Q: What does GAM give for Sc₂InAl₃N₆ (space group #164) ((0001) biaxial strain, ε = +1.6%)?
A: The energy relative to the unstrained cell is 7.186 meV/atom and the mean in-plane stress, positive in tension is 7.317 GPa.

Task: estimate the SevenNet-l3i5 (machine-learned potential) result for Sc₃Ni₂Hg (space group #123) (at the lattice parameters of Sc₃Ni₂Zn) (remark: without LO-TO splitting).
Answer: top optical phonon 276 cm-1

Task: estimate the MACE-MPA-0 (machine-learned potential) result for ZrIn₂ (space group #70).
Answer: energy of formation -0.15 eV/atom
Measurements on ZrIn2 (I41/amd) find a formation enthalpy of -114.6 kJ/mol (298 K, drop solution calorimetry in liquid aluminium).

Task: estimate the DFT (r2SCAN) result for cubic perovskite MgTlF₃ (under 8 GPa).
Answer: lowest optical phonon at the zone centre (negative if imaginary) 124.1 cm⁻¹, mean electronic relative permittivity 3.199, long-wavelength refractive index (mean over directions) 1.788 and birefringence (extraordinary less ordinary index) 0.000

Q: What does TM give for Ga₄AsSb₃ (space group #115)?
A: The energy of formation is -0.12 eV/atom.

Q: What does DFT (PBEsol) give for K₆OTe₂ (space group #164)?
A: The mean electronic relative permittivity is 4.099, the mean lattice thermal conductivity at 300 K is 0.728 W/(m K), the lattice thermal conductivity across the c axis at 300 K is 0.716 W/(m K), the lattice thermal conductivity along the c axis at 300 K is 0.752 W/(m K), the mean lattice thermal conductivity at 300 K with a single isotope of each element is 0.730 W/(m K) and the long-wavelength refractive index (mean over directions) is 2.025.

Q: What does rVV10 give for Nb₄S₅Se₃ (space group #8)?
A: The energy of formation is -1.03 eV/atom.

Q: What does hybrid DFT (HSE06) give for SrK2SiS3Se (space group P1)?
A: The volume is 27.2 Å³/atom.

Q: What does DFT (PBEsol) give for Ba2Cu2CoO2S2 (space group I4/mmm) (at 6 GPa)?
A: The lattice constant a is 3.795 Å, the lattice constant c is 19.23 Å, the density is 6.678 g/cm³, the mean distance to the nearest neighbour is 2.263 Å, the shortest distance from O to its first shell of neighbours is 1.898 Å and the longest distance from O to its first shell of neighbours is 1.898 Å.
Measurements on Ba2Cu2CoO2S2 (I4/mmm) at ambient pressure find a = 4.064, c = 18.887 Å (298 K, time-of-flight neutron powder diffraction).

Q: What does hybrid DFT (HSE06) give for TlCdRhCl₆ (space group #149) ((10-10) biaxial strain, ε = -1%) (remark: without LO-TO splitting)?
A: The top optical phonon is 318 cm-1.

Task: estimate the DFT (PBEsol) result for Cu2HgI4 (space group P-42m) (remark: without LO-TO splitting).
Answer: top optical phonon 150 cm-1

Task: estimate the DFT (r2SCAN) result for In5As3SO2 (space group Pmm2) (+1.6% uniaxial strain along [100]).
Answer: lattice constant a 4.030 Å, lattice constant b 12.55 Å, lattice constant c 5.745 Å, density 4.930 g/cm³, mean distance to the nearest neighbour 2.325 Å and shortest distance from As to its first shell of neighbours 2.580 Å

Q: What does DFT (PBEsol) give for K2Ag2ThS4 (space group C2/m)?
A: The elastic Debye temperature is 220.1 K.

Task: estimate the GFN1-xTB (tight binding) result for In₂Al₂NP₃ (space group #25) (uniaxial strain ε = +3% along [010]).
Answer: volume 21.3 Å³/atom

Task: estimate the HSE12s result for LaPtGe₃ (space group #107).
Answer: lowest optical phonon at the zone centre (negative if imaginary) 79.64 cm⁻¹

Task: estimate the PET-MAD-S 1.6+D3(BJ) (machine-learned potential) result for Rb2GeCl2Br4 (space group C2/m) (remark: doubtful).
Answer: shear modulus (Hill average) 9.49 GPa, Young's modulus (Hill average) 24.08 GPa, Poisson's ratio (Hill average) 0.269, longitudinal speed of sound in a polycrystal 2.756 km/s, transverse speed of sound in a polycrystal 1.550 km/s and elastic Debye temperature 165.9 K

Task: estimate the DFT (PBEsol) result for Be₃ZnS₃Se (space group #156).
Answer: lowest optical phonon at the zone centre (negative if imaginary) 74.93 cm⁻¹, mean electronic relative permittivity 5.743, long-wavelength refractive index (mean over directions) 2.396 and birefringence (extraordinary less ordinary index) 0.051

Q: What does MACE-MPA-0 (machine-learned potential) give for In3GaP3Sb (space group Pmm2) (remark: without LO-TO splitting)?
A: The top optical phonon is 309 cm-1.

Q: What does PET-OMat-S (machine-learned potential) give for MgCuIn (space group F-43m)?
A: The energy of formation is -0.07 eV/atom.

Q: What does DFT (r2SCAN) give for CdPb₂S₃ (space group #71) ((001) biaxial strain, ε = +1.6%)?
A: The lattice constant a is 4.120 Å, the lattice constant b is 5.988 Å, the lattice constant c is 12.17 Å, the density is 6.893 g/cm³, the mean distance to the nearest neighbour is 2.812 Å and the shortest distance from S to its first shell of neighbours is 2.738 Å.

Q: What does RPA@r2SCAN give for L12 TiNi₃?
A: The energy of formation is -0.42 eV/atom.
In the lab, TiNi3 (hexagonal, P63/mmc) shows a formation enthalpy of -139.3 kJ/mol, or -0.3609 eV/atom (298 K).

Q: What does DFT (r2SCAN) give for Ag₂InGaSe₂Te₂ (space group #5) ((001) biaxial strain, ε = +3%)?
A: The volume is 30.3 Å³/atom.

Task: estimate the hybrid DFT (HSE06) result for In₃BiTa₄O₁₆ (space group #1) (remark: doubtful: the cell and its end members may not have kept one structure).
Answer: energy of mixing from BiTaO4 and InTaO4 in the P-1 structure 18.14 meV/atom

Q: What does SevenNet-0 (machine-learned potential) give for Sc₂Pt₄Cu₂B (space group #139) (remark: doubtful: the cell is unstable against strain in DFT)?
A: The elastic constant C44 is 10.72 GPa, the Poisson's ratio (Hill average) is 0.437, the longitudinal speed of sound in a polycrystal is 3.965 km/s, the transverse speed of sound in a polycrystal is 1.329 km/s and the elastic Debye temperature is 183.7 K.